DFT results

crystal & space group & case & method & remark & result & expt. \\
\hline
tetragonal Zr3Te2 (zirconium telluride) & No. 139 & neutral Te vacancy defect (Vac_{Te}), supercell of 25 atoms, under zirconium-rich conditions & PET-MAD-S 1.6 (machine-learned potential) & doubtful: it includes the strain energy of another functional's geometry & E_f 1.12 eV & - \\
cubic Rb2NbCl6 (rubidium niobium chloride) & No. 225 & (111) facet, t_film = 23.0 Å & r²SCAN & - & surface energy γ 0.09 J m-2 & - \\
hexagonal MgCuP (magnesium copper phosphide) & No. 194 & - & PBEsol & - & density of states N(E) averaged over approximately E_F ± 0.4 eV 0.125 states/eV per atom; Hill shear modulus 30.91 GPa; Hill-averaged Young's modulus 83.28 GPa; elastic constant C11 200.0 GPa; elastic constant C12 110.9 GPa; elastic constant C13 44.13 GPa & - \\
monoclinic PrRuSi2 (praseodymium ruthenium silicide) & No. 11 & - & HISS & - & calculated energy gap 0.00 eV & - \\
tetragonal zinc cyanamide (ZnCN2) & No. 122 & - & HSE06 & - & calculated maximum bandgap in the neighbourhood of the Fermi energy 4.854 eV; calculated energy gap between occupied and unoccupied states 4.854 eV & band gap = 4.32 eV (indirect gap) \\
orthorhombic CoFe intermetallic & No. 67 & (010) facet, t_film = 4.0 Å & PBEsol & - & total magnetic moment per atom 2.29 Bohr magnetons per atom & - \\
Rb2Ag2HfS4 & C222 & Sb substituting for Hf, 1 in 4 & RS-DDH & - & calculated maximum bandgap in the neighbourhood of the Fermi energy 1.622 eV; calculated energy gap between occupied and unoccupied states 1.622 eV; net spin magnetisation per cell 1 μB; largest local spin magnetic moment μ_spin 0.158 μB & - \\
monoclinic CsMgTlTe2 (cesium magnesium thallium telluride) & No. 12 & - & PBEsol & - & m_e* 0.61 m_e & - \\
tetragonal TaNbIn intermetallic & No. 107 & - & N12 & - & density of states N(E) averaged over approximately E_F ± 0.2 eV 0.763 states/eV per atom; mean magnitude of the group velocity on the Fermi surface 3.581 10⁵ m/s & - \\
NbSi4C5 & P3m1 & Fe substituting for Nb, 1 in 7 & PBEsol & - & density of states N(E) averaged over approximately E_F ± 0.4 eV 0.190 states/eV per atom; DOS spin polarization near E_F -22.26 %; net spin magnetisation per cell 0.367 μB; largest local spin magnetic moment μ_spin 1.723 μB & - \\
ordered Rb$_{0.8}$K$_{0.2}$I & Immm, No. 71 & neutral K-on-Rb antisite defect (site 2 of 2), 30-atom simulation cell, with respect to the elemental phases & r2SCAN+D4 & doubtful: it includes the strain energy of another functional's geometry & E_f 0.08 eV & - \\
HfFeCo4 & F-43m & Al substituting for Co, 1 in 16 & PBEsol+DMFT & - & largest paramagnetic-state d-shell local moment at long times 2.548 μB; maximum equal-time d-shell moment 2.762 μB & - \\
tetragonal Sn3AsTe2 & No. 139 & - & r²SCAN & - & mean atomic volume 29.3 Å³ per atom & - \\
cubic V6IrAu intermetallic & No. 200 & - & PBEsol & - & density of states N(E) averaged over approximately E_F ± 0.4 eV 1.065 states/eV per atom & - \\
monoclinic BiTe2 (bismuth telluride) & No. 12 & P atom occupying a Te lattice site (P_{Te}) (site 3 of 4), 1 of 24 replaced & rVV10 & doubtful & energy of substitution 0.82 eV & - \\
tetragonal Pt5SnSb (platinum tin antimonide) & No. 123 & In atom occupying a Sb lattice site (In_{Sb}), 1 of 4 replaced & r²SCAN & - & unit-cell parameter a 4.024 Å; c-axis length 7.599 Å; mean dopant–neighbour distance over the 8 closest atoms 2.716 Å; relative change in volume per atom -0.095 % & - \\